First-principles data

compound  symmetry  theory  cell volume per atom [A^3/atom]  measured
ilmenite-type lithium metaniobate  R-3, No. 148  DFT-HSE06  11  volume 11.26 Å³/atom (diffraction)
Ti₃Ta₂N₄ (titanium tantalum nitride)  P-3m1, No. 164  DFT-r2SCAN  11  -
Cu₄Se₃ (copper selenide)  R-3m, No. 166  optB86b-vdW  19  -
Nb2MoPb5Te2  P4/mmm  r2SCAN+rVV10  26  -
CaPdO2  P4/mmm  r2SCAN+rVV10  12  -
AgCuSc₂Te₄ (silver copper scandium telluride)  R3m, No. 160  DFT-HSE06  28  -
triclinic bismuth orthoniobate  -  DFT-r2SCAN  14  volume 13.55 Å³/atom (diffraction)
SnONH  C2/m, No. 12  HSE06+D3  11  -
BaZrN₂ (barium zirconium nitride)  P4/nmm, No. 129  DFT-HSE06  18  -
K₃AlO₃ (potassium aluminum oxide)  C2/m, No. 12  DFT-r2SCAN  17  -
zircon thorium orthogermanate  -  DFT-r2SCAN  14  volume 14.24 Å³/atom (diffraction)
Li₂Cu₅S₅ (lithium copper sulfide)  C2, No. 5  DFT-r2SCAN  16  -
GdAlNb₂O₆ (gadolinium aluminum niobium oxide)  C2, No. 5  DFT-r2SCAN  12  -
Li₂NiSnO₄ (lithium nickel tin oxide)  P2/m, No. 10  DFT-r2SCAN  10  -
Ba5CaP3  P31m  DFT-r2SCAN  49  -
Cd2GeTe2Se  R3m  r2SCAN+rVV10  30  -
HfZrO4  Pmma  PBE0  14  -
VCrB₈ (vanadium chromium boride)  P2/m, No. 10  r2SCAN+rVV10  8  -
Mg₁₅Ti₂O₁₄NF₄  Pm, No. 6  DFT-r2SCAN  10  -
Nb₈C₇ (niobium carbide)  Fm-3m, No. 225  DFT-r2SCAN  12  -
Tc₆IrSi (technetium iridium silicide)  P-6m2, No. 187  DFT-r2SCAN  14  -
LaOsGe₃ (lanthanum osmium germanide)  I4mm, No. 107  r2SCAN+rVV10  20  -
Ni₂BeSi₂ (nickel beryllium silicide)  P-3m1, No. 164  DFT-r2SCAN  11  -
CaCu2O2  I41/amd  r2SCAN+U  13  -